Crystal; Space group; Case; expt.; Functional; Result
LaBiSc2O6; Pmn21; -; -; DFT-PBEsol; hole mass (harmonic mean over directions) 2.133 m_e
Be₅Fe; F-43m; +1.5% strain applied along the [001] axis; -; DFT-PBEsol; net moment 0.2 μB per atom
rutile VO₂; -; -; volume = 9.77 Å³/atom (diffraction); DFT-PBEsol; volume 10 Å³ per atom
ordered Cd₀.₂₅Mg₀.₇₅Te; Pmm2; -; -; HLE17; "onset of strong absorption (10 per μm) 3.307 eV; reflectance at 589 nm 17.39 %; refractive index at 589 nm 2.431; extinction coefficient at 589 nm 0.000; refractive index at 193 nm 2.036; extinction coefficient at 193 nm 1.582"